Computed values

When alpha-Al2O3 is calculated with PBE0, the Debye temperature (ΘD) is 1036 K. When Al2O3 (R-3c) is measured, the Debye temperature is 1045 K (α, calorimetric, from low-temperature specific heat). When klockmannite CuSe is calculated with DFT (PBEsol), the lattice parameter a is 3.954 Å and the c-axis length is 17.175 Å. In experiments on it, a = 3.939, c = 17.25 Å (α, klockmannite, sub-cell, X-ray diffraction). We ran HSE06+D3 on ZrI3 [Pmmn, orthorhombic] and found that its calculated direct gap Eg^dir is 0.95 eV. We ran MS2 on ReB4 [P63/mmc, hexagonal] and found that its lattice parameter a is 2.910 Å and its c-axis length is 10.796 Å. Experiment gives it a = 2.93, c = 10.815 Å (hexagonal, puckered boron layers linked by B2 dumbbells, 300 K, synchrotron powder XRD). We ran PET-MAD (a learned potential that was trained on r2SCAN), at its own relaxed structure and not DFT's on AlCl3 [C2/m, monoclinic] and found that its mean atomic volume is 23.2 Å^3/atom. As measured, it has a volume of 22.09 Å³/atom (diffraction). We ran r2SCAN0 on Rb2TeI6 [Fm-3m] and found that its formation energy per atom is -0.90 eV/atom. When MnB4 [P21/c, monoclinic] is calculated with HSE06+D3, the bulk modulus B0 is 304 GPa. Measurements on MnB4 (P21/c) find a bulk modulus of 254 GPa (monoclinic, Peierls-distorted, synchrotron powder X-ray diffraction in diamond anvil cell). When Cs3As [P63cm, hexagonal] is calculated with HSE06+D3, the calculated direct gap Eg^dir is 0.78 eV. We ran rev-vdW-DF2 on tellurobismuthite (Bi2Te3) and found that its bulk modulus B0 is 29 GPa. In experiments on it, the bulk modulus is 28.1 GPa (powder, equation-of-state fit below 3.2 GPa). We ran r2SCAN+rVV10 on KGaSnSe4 [I222, orthorhombic] and found that its calculated VBM–CBM gap is 1.98 eV. When KGaSnSe4 (β, monoclinic) is measured, the band gap is 1.73 eV (composition K0.996Ga1.038Sn0.963Se4). When Co3O4 [Fd-3m, cubic] is calculated with rev-vdW-DF2 (remark: without LO-TO splitting), the highest optical phonon frequency at Γ is 629 cm^-1. In experiments on Co3O4 (Fd-3m), the highest zone-centre phonon is 689.6 cm⁻¹ (polycrystal, 295 K, Raman). When KF [Fm-3m, cubic] is calculated with DFT (PBEsol), the formation energy per atom is -2.72 eV/atom. Experimentally, KF (Fm-3m) has a formation enthalpy of -134.51 kcal/mol, or -2.9165 eV/atom (291 K). We ran SCAN on ζ-Fe2N-type V2C and found that its lattice parameter a is 4.495 Å, its lattice constant b is 5.728 Å and its c-axis length is 4.991 Å. When it is measured, a = 4.567, b = 5.744, c = 5.026 Å (diffraction, on the paper's own axes). When cubic TiC is calculated with PET-OMATPES (a learned potential that was trained on r2SCAN), at its own relaxed structure and not DFT's, the mean atomic volume is 10.2 Å^3/atom. In experiments on it, the volume is 10.13 Å³/atom (diffraction). We ran LAK on YNi2B2C [I4/mmm, tetragonal] and found that its stiffness matrix element C33 is 277 GPa, its stiffness matrix element C44 is 67.6 GPa and its stiffness matrix element C66 is 145 GPa. As measured, it has a C33 of 261 GPa (300 K, ultrasound), a C44 of 64.3 GPa (77 K, ultrasonic phase method) and a C66 of 140 GPa (77 K, ultrasonic phase method). When tetragonal spinel LiZnNbO4 is calculated with BLYP, the static dielectric constant κ is 20.8. Experiment gives LiZnNbO4 (P4322) a static permittivity of 15.6 (powder, microwave dielectric measurement).